r2SCAN+DMFT at 600 K, paramagnetic predicts that Li2FeTi3O8 [R3m] has a largest instantaneous local moment along one axis by DMFT of 3.83 μB, a paramagnet's largest lasting local moment along one axis by DMFT of 3.80 μB and a paramagnet's gap by DMFT of 1.7 eV.

r2SCAN+DMFT at 600 K, paramagnetic gives ZnNi2O4 [I41/a] a largest instantaneous local moment along one axis by DMFT of 1.31 μB and a paramagnet's largest lasting local moment along one axis by DMFT of 0.96 μB.

r2SCAN+DMFT at 600 K, paramagnetic gives MnGa2Se4 [I-4] a largest instantaneous local moment along one axis by DMFT of 4.81 μB, a paramagnet's largest lasting local moment along one axis by DMFT of 4.78 μB and a gap of the paramagnet by DMFT of 2.13 eV. Experiment gives it an optical gap of 2.5 eV (at 298 K, from a Tauc plot of absorption, on a single crystal).

PBEsol+DMFT at 600 K, paramagnetic gives Co7O2(AsO6)(AsO4) [Imma] a largest instantaneous local moment along one axis by DMFT of 2.90 μB, a paramagnet's largest lasting local moment along one axis by DMFT of 2.88 μB and a gap of the paramagnet by DMFT of 2.68 eV.

PBEsol+DMFT at 600 K, paramagnetic predicts that CdMn2O4 [I41/amd] has a largest instantaneous local moment along one axis by DMFT of 3.98 μB, a paramagnet's largest lasting local moment along one axis by DMFT of 3.91 μB and a paramagnet's gap by DMFT of 2.2 eV.

r2SCAN+DMFT at 600 K, paramagnetic predicts that CdVO3 [Pnma] has a largest instantaneous local moment along one axis by DMFT of 1.56 μB, a paramagnet's largest lasting local moment along one axis by DMFT of 1.00 μB and a gap of the paramagnet by DMFT of 1.2 eV.

r2SCAN+DMFT at 600 K, paramagnetic predicts that LaNiO2(O2) [P-1] has a largest instantaneous local moment along one axis by DMFT of 1.34 μB, a paramagnet's largest lasting local moment along one axis by DMFT of 1.00 μB and a gap of the paramagnet by DMFT of 1.91 eV.

PBEsol+DMFT at 600 K, paramagnetic predicts that melilite-type Ca2CoSi2O7 has a largest instantaneous local moment along one axis by DMFT of 2.89 μB, a paramagnet's largest lasting local moment along one axis by DMFT of 2.87 μB and a gap of the paramagnet by DMFT of 4.21 eV.

r2SCAN+DMFT at 600 K, paramagnetic predicts that Rb2Ti4O9 [C2/m] has a largest instantaneous local moment along one axis by DMFT of 1.17 μB and a paramagnet's largest lasting local moment along one axis by DMFT of 0.04 μB.

r2SCAN+DMFT at 600 K, paramagnetic predicts that MgNiGe2O6 [C2/c] has a largest instantaneous local moment along one axis by DMFT of 1.91 μB, a paramagnet's largest lasting local moment along one axis by DMFT of 1.88 μB and a gap of the paramagnet by DMFT of 4.0 eV.

PBEsol+DMFT at 600 K, paramagnetic gives dorallcharite (TlFe3(SO4)2(OH)6) a largest instantaneous local moment along one axis by DMFT of 4.75 μB, a paramagnet's largest lasting local moment along one axis by DMFT of 4.72 μB and a gap of the paramagnet by DMFT of 3.44 eV.

r2SCAN+DMFT at 600 K, paramagnetic gives O'3-NaNiO2 a largest instantaneous local moment along one axis by DMFT of 1.31 μB and a paramagnet's largest lasting local moment along one axis by DMFT of 0.98 μB.

r2SCAN+DMFT at 600 K, paramagnetic gives Sr4Mo3O10 [I4/mmm] a largest instantaneous local moment along one axis by DMFT of 1.80 μB, a paramagnet's largest lasting local moment along one axis by DMFT of 0.67 μB and a paramagnet's gap by DMFT of 0.0 eV.

PBEsol+DMFT at 600 K, paramagnetic predicts that BaCoO2 [P3121] has a largest instantaneous local moment along one axis by DMFT of 2.86 μB, a paramagnet's largest lasting local moment along one axis by DMFT of 2.83 μB and a gap of the paramagnet by DMFT of 2.6 eV.

r2SCAN+DMFT at 600 K, paramagnetic predicts that MgNiSnO4 [Imma] has a largest instantaneous local moment along one axis by DMFT of 1.91 μB, a paramagnet's largest lasting local moment along one axis by DMFT of 1.88 μB and a paramagnet's gap by DMFT of 3.3 eV.

PBEsol+DMFT at 600 K, paramagnetic predicts that Bi2CoMnO6 [C2/c] has a largest instantaneous local moment along one axis by DMFT of 3.16 μB, a paramagnet's largest lasting local moment along one axis by DMFT of 2.98 μB and a gap of the paramagnet by DMFT of 2.25 eV.